Computed values

Q: What does DFT-PBE give for Sn₃Ge₃Si₄ (Imm2, orthorhombic)?
A: The V/N is 26 Å³/atom.

Task: estimate the DFT-r2SCAN result for PbMo₆Se₄S₄ (P1̄, triclinic) (remark: doubtful: it includes the strain energy of another functional's geometry).
Answer: formation enthalpy -0.7 eV/atom

Task: estimate the MACE-MPA-0 (machine-learned potential) result for SrCaHf2O6 (Fm-3m).
Answer: Voigt–Reuss–Hill shear modulus 94.29 GPa, Hill Young's modulus EH 238.1 GPa, C11 341.6 GPa, C12 80.24 GPa, C44 75.62 GPa and ν_VRH 0.263

Q: What does DFT-PBEsol give for AuNa₃ (Fm3̄m, cubic)?
A: The lowest Γ-point phonon frequency excluding acoustic modes (imaginary reported as negative) is 72.10 cm⁻¹.

Task: estimate the DFT-PBEsol result for CaNa (P4/mmm, tetragonal) (remark: doubtful).
Answer: average band velocity magnitude at EF 5.533 10⁵ m/s

Measurements on MgNb2O6 (Pbcn) find a volume of 11.31 Å³/atom (diffraction).
Task: estimate the DFT-PBE result for MgNb2O6 (P42/mnm).
Answer: V/N 12 Å³/atom

Measurements on unstrained As2S3 (amorphous) find a band gap of 2.4 eV.
Task: estimate the HSE06@PBE result for As₂S₃ (P1̄, triclinic) (-2.25% uniaxial strain along [100], other dimensions held).
Answer: calculated bandgap 2.4 eV

Task: estimate the AM05 result for Mo₃Sb₇ (Im3̄m, cubic) (at 4 GPa) (remark: doubtful).
Answer: average DOS within approximately ±0.4 eV of the Fermi level 0.715 states/eV per atom

Measurements on MgSiO3 (Pbca) find a volume of 10.43 Å³/atom (diffraction).
Q: What does DFT-PBE give for MgSiO3 (R32)?
A: The V/N is 9 Å³/atom.

Experimentally, Ni3Fe (Pm-3m) has an ordered moment of 3 μB (for Fe, ordered alloy, approximate value, neutron scattering).
Task: estimate the revPBE result for awaruite (Ni₃Fe).
Answer: DOS at EF 0.822 states/eV per atom, average band velocity magnitude at EF 2.855 10⁵ m/s, spin polarization P close to the Fermi level -61.70 % and highest spin moment of any atom 2.963 μ_B

Task: estimate the DFT-PBEsol result for GaInCu₂O₄ (P3̄m1, trigonal).
Answer: formation enthalpy -1.2 eV/atom

Task: estimate the SCAN result for Ga₂ScPO₇ (Cm, monoclinic) (+1.5% uniaxial strain along [010]).
Answer: calculated bandgap 4.7 eV